First-principles data

With MGGAC, we obtain for CoNi<sub>3</sub>Se<sub>2</sub>S<sub>2</sub> [Cmm2] ((1,1) superlattice) a density of states within about 0.4 eV of the Fermi level of 0.627 states/eV per atom, a spin polarisation near the Fermi level of 35.16 % and a largest spin moment on one atom of 1.753 μB.
Calculations on BaAu<sub>2</sub>Ga<sub>2</sub> [P4/nmm] with r2SCAN yield a density of states within about 0.4 eV of the Fermi level of 0.517 states/eV per atom.
In the lab, NdMnGe (P4/nmm) shows an ordered moment of 3.17 μB (for Mn, 2 K, neutron powder diffraction). With PBEsol, we obtain for NdMnGe [P4/nmm] (remark: not the ground state) a density of states within about 0.4 eV of the Fermi level of 2.817 states/eV per atom, a spin polarisation near the Fermi level of 66.24 % and a largest spin moment on one atom of 3.106 μB.
Calculations on V<sub>3</sub>Mo<sub>3</sub>RhGa [R-3] ((2,2) superlattice) with PBEsol yield a density of states within about 0.4 eV of the Fermi level of 1.075 states/eV per atom.
With HISS, we obtain for Ti<sub>2</sub>AgAu [P2/m] ((2,2) superlattice) a density of states within about 0.4 eV of the Fermi level of 0.489 states/eV per atom, a spin polarisation near the Fermi level of -4.08 % and a largest spin moment on one atom of 1.411 μB.
Calculations on Zr<sub>2</sub>B [R-3m] with PBEsol yield a density of states within about 0.4 eV of the Fermi level of 0.679 states/eV per atom.
With optB86b-vdW, we obtain for Sr<sub>3</sub>Ca<sub>3</sub>Sn<sub>2</sub>O [P-3m1] ((2,2) superlattice) (remark: doubtful: the average over energy may be far from the value at the Fermi level itself, and can even change the other way) a density of states within about 0.4 eV of the Fermi level of 0.303 states/eV per atom.
Calculations on TiCo<sub>2</sub>AsP [P3m1] ((1,1) superlattice) with mBEEF (remark: doubtful: the average over energy may be far from the value at the Fermi level itself, and can even change the other way) yield a density of states within about 0.4 eV of the Fermi level of 0.722 states/eV per atom.
Calculations on ZrIn<sub>3</sub> [I4/mmm] with PBEsol yield a density of states within about 0.4 eV of the Fermi level of 0.299 states/eV per atom.
Calculations on Fe2CoNi [Pmmm] with PBEsol (remark: doubtful) yield a density of states within about 0.4 eV of the Fermi level of 1.099 states/eV per atom and a spin polarisation near the Fermi level of -37.81 %.
With WC, we obtain for V<sub>3</sub>Cr<sub>3</sub>Au<sub>2</sub> [R32] ((1,1) superlattice) a density of states within about 0.4 eV of the Fermi level of 1.311 states/eV per atom, a spin polarisation near the Fermi level of -9.30 % and a largest spin moment on one atom of 0.731 μB.
With SCAN+rVV10, we obtain for TiCrMn [I4mm] a density of states within about 0.4 eV of the Fermi level of 0.610 states/eV per atom.
Calculations on Lu [P6<sub>3</sub>/mmc] with AM05 yield a density of states within about 0.4 eV of the Fermi level of 1.527 states/eV per atom.
Calculations on Zr<sub>2</sub>Fe<sub>3</sub>W [R-3m] with r2SCAN+rVV10 yield a density of states within about 0.4 eV of the Fermi level of 0.697 states/eV per atom, a spin polarisation near the Fermi level of 18.30 % and a largest spin moment on one atom of 2.425 μB.
Calculations on NbTaGa [P6<sub>3</sub>/mmc] with r2SCAN+rVV10 yield a density of states within about 0.4 eV of the Fermi level of 0.684 states/eV per atom.
With HSE06, we obtain for Ti<sub>6</sub>GeSb [Amm2] ((1,1) superlattice) a density of states within about 0.4 eV of the Fermi level of 0.619 states/eV per atom.
With r2SCAN+D3(BJ), we obtain for Hf<sub>2</sub>Sn<sub>2</sub>S<sub>7</sub>Te [Cm] a density of states within about 0.4 eV of the Fermi level of 0.101 states/eV per atom.
With HSE06, we obtain for NaCl-type ZnSe a density of states within about 0.4 eV of the Fermi level of 0.209 states/eV per atom.
With PBEsol, we obtain for Y<sub>6</sub>PdPtZn<sub>4</sub> [Pmmm] ((2,2) superlattice) a density of states within about 0.4 eV of the Fermi level of 0.681 states/eV per atom.
With OFR2, we obtain for RhLiZnGa [Pm] ((1,1) superlattice) a density of states within about 0.4 eV of the Fermi level of 0.297 states/eV per atom.
When CoFe0.5Al0.5 (Pm-3m) is measured, the ordered moment is 2.68 μB (film, 10 nm, for Fe, 300 K, XMCD sum rules). Calculations on Co2FeAl [Fm-3m] with LDA yield a density of states within about 0.4 eV of the Fermi level of 0.633 states/eV per atom, a spin polarisation near the Fermi level of -31.08 %, a largest spin moment on one atom of 2.628 μB, a magnetocrystalline anisotropy (positive for an easy axis) of 0.000 meV/atom, a magnetocrystalline anisotropy per volume (positive for an easy axis) of 0.000 MJ/m³ and an orbital moment of the most magnetic element of 0.052 μB.
Calculations on Pd4CoNi [P4/nmm] with PBEsol yield a density of states within about 0.4 eV of the Fermi level of 1.242 states/eV per atom, a spin polarisation near the Fermi level of -56.93 % and a largest spin moment on one atom of 2.048 μB.
With HISS, we obtain for MnCrB4 [P6/mmm] (2 + 2 superlattice) a density of states within about 0.4 eV of the Fermi level of 0.135 states/eV per atom, a spin polarisation near the Fermi level of 21.20 % and a largest spin moment on one atom of 3.217 μB.
With MGGAC, we obtain for ZrTa<sub>3</sub>AlSn [Amm2] ((2,2) superlattice) a density of states within about 0.4 eV of the Fermi level of 0.589 states/eV per atom.